## KCu2Ni2S3 (P4mm), double counting: fixed, bands: r2scan, kelvin: 600
r2SCAN+DMFT at 600 K with a fixed double counting, paramagnetic results
paramagnet's gap by DMFT: 0.0 eV
mass enhancement by DMFT: 1.50
electronic heat capacity coefficient γ by DMFT, per formula unit: 20.2 mJ/(mol K²)
paramagnet's largest lasting local moment along one axis by DMFT: 0.20 μB
largest instantaneous local moment along one axis by DMFT: 1.02 μB

## NiS (Fm-3m, No. 225)
r²SCAN results
volume: 14.0 Å³/atom
experiment: NiS (R3m): volume = 14.02 Å³/atom (diffraction)

## TiMnAuP (P4/nmm)
r2SCAN+rVV10 results
remark: the magnetic order is undecided
largest atomic moment: 4.20 μB
magnetisation: 0.12 T
size of the spin polarisation at Fermi level: 9 %
lead of parallel spins over the best other order: -2 meV per magnetic atom

## La3YO6 (P-3m1)
r²SCAN results
volume: 15.8 Å³/atom